formula; symmetry; system; functional; remark; result; experiment
Ta2AlB; P63/mmc; -; r2SCAN; -; density of states N(E) averaged over approximately EF ± 0.2 eV 0.240 states/eV per atom; -
YNiAs; P-6m2, No. 187; -; BEEF-vdW; -; E_f -1.04 eV per atom; -
TaNb₂VN₄; Pmm2, No. 25; -; HSE06; -; computed band gap 0.00 eV; -
YAgAl; P-62m, No. 189; on the lattice of YCuAl; r2SCAN; -; "basal-plane ρe-ph at 300 K 34.90 micro-ohm cm; phonon contribution to the c-axis resistivity at 300 K 14.85 micro-ohm cm; total EPC strength λ 0.275; electron mean free path λ (300 K) 8.522 nm"; -
GaPOS3; P1; +1.2% uniaxial strain along [001]; SevenNet-0 (machine-learned potential); -; "strain energy 0.263 meV per atom; σ (uniaxial, tension positive) 0.325 GPa"; -
BeMgCd2Te3Se; Cm; -; PBEsol+D3; doubtful: it includes the strain energy of another functional's geometry; mixing enthalpy with respect to P-42m BeMgCd₂Te₄ and P-42m BeMgCd₂Se₄ 14.36 meV per atom; -
Zr₂As; I4/mmm, No. 139; -; rev-vdW-DF2; doubtful: it includes the strain energy of another functional's geometry; E_f -0.93 eV per atom; -
TiTe₂; R-3m, No. 166; -; r2SCAN+rVV10; -; volume per atom 28.2 A^3/atom; TiTe2 (P-3m1): volume = 26.76 Å³/atom (diffraction)
Pt5Al; P4/mmm; -; PBEsol; -; "density of states N(E) averaged over approximately EF ± 0.2 eV 1.129 states/eV per atom; VRH shear modulus G 71.24 GPa; E_VRH 195.7 GPa; c11 395.3 GPa; c12 153.8 GPa; c13 224.0 GPa"; -
CaLaCu₄; Imm2, No. 44; on the lattice of CaLaAu4; PBEsol; -; lowest zone-centre optic mode frequency (negative when imaginary) -27.08 1/cm; -
MgGePN; I2₁2₁2₁, No. 24; -; r2SCAN; -; "volumetric mass density 3.659 g/cm3; mean nearest-neighbor separation 2.086 Å; unit-cell parameter a 5.186 Å; unit-cell parameter b 5.302 Å; unit-cell edge length c 9.369 Å; mean bond length at the P site for 4-fold coordination 2.362 Å"; -
GaAl₂PAs₂; P3m1, No. 156; at 2 GPa; r2SCAN; without LO-TO splitting; highest Γ-point phonon frequency 440 1/cm; -
KNa2H3F6; C2/m; -; PBEsol; -; bulk modulus B0 29 GPa; -
Al5AsSb4; R3m; at 3 GPa; HSEsol; -; computed band gap 1.26 eV; -
Al₇N₂P₄As; R3m, No. 160; -; r2SCAN; doubtful: two programs disagree under PBEsol; unit-cell edge length c 63.65 Å; -
Li2ZnSiS2Se2; C2; -; HSE06; -; Li-site bond length averaged over the 4 nearest neighbours 2.456 Å; -
Pb₃MgSe₄; P4/mmm, No. 123; -; GFN1-xTB (tight binding); -; "c44 15.58 GPa; ν_VRH 0.307; speed of sound (longitudinal, polycrystalline) 4.040 km/s; polycrystalline transverse sound velocity 2.130 km/s; elastic-constant Debye temperature TD 242.4 K"; -
TiTaMo₄; Cmmm, No. 65; -; r2SCAN+SOC; -; density of states N(E) averaged over approximately EF ± 0.2 eV 0.560 states/eV per atom; -
Ta3In3Al2; P-62m; -; optB88-vdW; -; density of states N(E) averaged over approximately EF ± 0.2 eV 0.518 states/eV per atom; -
Ti₂Ag₃; C2/m, No. 12; -; r2SCAN; -; "volumetric mass density 8.104 g/cm3; mean nearest-neighbor separation 2.868 Å; unit-cell parameter a 9.127 Å; β (conventional cell) 133.9 degrees; Ag-site bond length averaged over the 12 nearest neighbours 2.897 Å"; -
LaSeF; R-3m, No. 166; on the lattice of LaSF; GW (G₀W₀@r2SCAN); -; computed band gap 3.52 eV; unstrained LaSeF (P4/nmm): band gap = 2.3 eV (powder, diffuse reflectance)
Be₂Ge₂BiSb₃; C2, No. 5; -; r2SCAN; -; Ge-site bond length averaged over the 4 nearest neighbours 2.675 Å; -
Mn2CoZn; P4mm; +1.5% biaxial strain in the (100) plane, other dimensions held; r2SCAN; -; magnetic moment per atom 2.25 μB per atom; -
TiNiP; P6₃/mmc, No. 194; -; HSE06; -; lowest zone-centre optic mode frequency (negative when imaginary) 102.6 1/cm; -
WMnRuAl; F-43m, No. 216; -; PBEsol; -; "c44 133.3 GPa; ν_VRH 0.289; speed of sound (longitudinal, polycrystalline) 6.253 km/s; polycrystalline transverse sound velocity 3.408 km/s; elastic-constant Debye temperature TD 478.8 K"; -
ε1-Cu₃Ge; Pmmn, No. 59; +0.75% biaxial strain in the (001) plane; MS0; -; density of states N(E) averaged over approximately EF ± 0.2 eV 0.263 states/eV per atom; -
Mo₂In₃Sb; Fmm2, No. 42; -; PET-OMat-S (machine-learned potential); -; "VRH shear modulus G 39.94 GPa; E_VRH 102.9 GPa; ν_VRH 0.288; speed of sound (longitudinal, polycrystalline) 3.987 km/s; polycrystalline transverse sound velocity 2.176 km/s; elastic-constant Debye temperature TD 259.5 K"; -
RuPb₂; I4/mcm, No. 140; -; r2SCAN; -; volume per atom 21.8 A^3/atom; -
NbTi₂RuN₄; P3m1, No. 156; on the lattice of NbMo2RuN4; SOGGA; -; density of states N(E) averaged over approximately EF ± 0.2 eV 0.703 states/eV per atom; -
Ca₂Au₂PSb; P3m1, No. 156; at 4 GPa; HSE06; -; lowest zone-centre optic mode frequency (negative when imaginary) 57.63 1/cm; -
BaCaBi₂O₄I₂; Amm2, No. 38; +2% biaxial strain in the (001) plane; PBEsol; without LO-TO splitting; highest Γ-point phonon frequency 504 1/cm; -
TaNb₅; Cmmm, No. 65; -; PBEsol; -; "density of states N(E) averaged over approximately EF ± 0.2 eV 1.438 states/eV per atom; VRH shear modulus G 38.45 GPa; E_VRH 108.0 GPa; intraband plasma frequency ωp (isotropic average) 8.441 eV; orientationally averaged ρλ figure of merit 4.318 10⁻¹⁶ Ω m²; ν_VRH 0.404"; -